Computed values

We ran DFT (PBEsol) on monoclinic Pb2SSe (C2/m) (ε_biax = +3% in the (001) plane) and found that its strain-induced change in total energy is 14.87 meV/atom and its mean biaxial stress (tension positive) is 2.841 GPa.

We ran PET-OMat-S (machine-learned potential) on orthorhombic ZrHf2TaSi8 (C222) and found that its ΔHf is -0.48 eV/atom.

In experiments on In2Ga3N5 (alloy, P63mc), the band gap is 2.05 eV (film, optical transmission). When monoclinic In2Ga3N5 (C2) is calculated with HSE06@PBE, the theoretical energy band gap is 1.74 eV.

When monoclinic LaLuF6 (P2/m) is calculated with hybrid DFT (HSE06), the theoretical energy band gap is 9.16 eV.

We ran DFT (PBE) on TiSnS4 (P2/m) and found that its D(E) averaged from about 0.4 eV below to about 0.4 eV above EF is 0.210 states/eV per atom.

Experiment gives NiSi (Pnma) a highest zone-centre phonon of 398 cm⁻¹ (film, Raman scattering at room temperature). We ran DFT (PBEsol) on NiSi (Pmmn) (remark: without LO-TO splitting) and found that its highest phonon wavenumber at q = 0 (without LO–TO splitting) is 416 cm-1.

When monoclinic Re4Se3Te5 (Pm) is calculated with DFT (PBE), the D(E) averaged from about 0.4 eV below to about 0.4 eV above EF is 0.318 states/eV per atom.

We ran DFT-LDA on hexagonal ZrMoS4 (P-6m2) (uniaxially strained by +1.6% along [0001]) (remark: doubtful) and found that its D(E) averaged from about 0.2 eV below to about 0.2 eV above EF is 0.174 states/eV per atom.